{"compound": "monoclinic TiNaSe4", "space_group": "P2_1/c", "method": "r²SCAN", "volume [Å^3/atom]": 24.8, "measured": "volume 23.86 Å³/atom (diffraction)"}
{"compound": "tetragonal Au3Mn2", "space_group": "I4/mmm", "method": "MACE-MPA-0 (machine-learned potential)", "volume [Å^3/atom]": 17.0}
{"compound": "orthorhombic Ag2Ni3Rh", "space_group": "Amm2", "method": "r²SCAN", "density ρ [g/cm3]": 10.22, "mean nearest-neighbor separation [Å]": 2.543, "unit-cell parameter a [Å]": 4.332, "b [Å]": 7.897, "unit-cell parameter c [Å]": 4.700, "average nearest-neighbor distance at the 12-coordinate Ni site [Å]": 2.655}
{"compound": "Th3P4-type trihafnium tetranitride", "system": "under biaxial strain of +3% in the (110) plane", "method": "HSE", "theoretical lowest direct band-gap energy E_dir [eV]": 1.892, "average in-plane normal stress (+ tensile, − compressive) [GPa]": 9.484, "measured": "unstrained Hf3N4 (I-43d): band gap 1.8 eV (at an unstated temperature, by x-ray absorption and emission)"}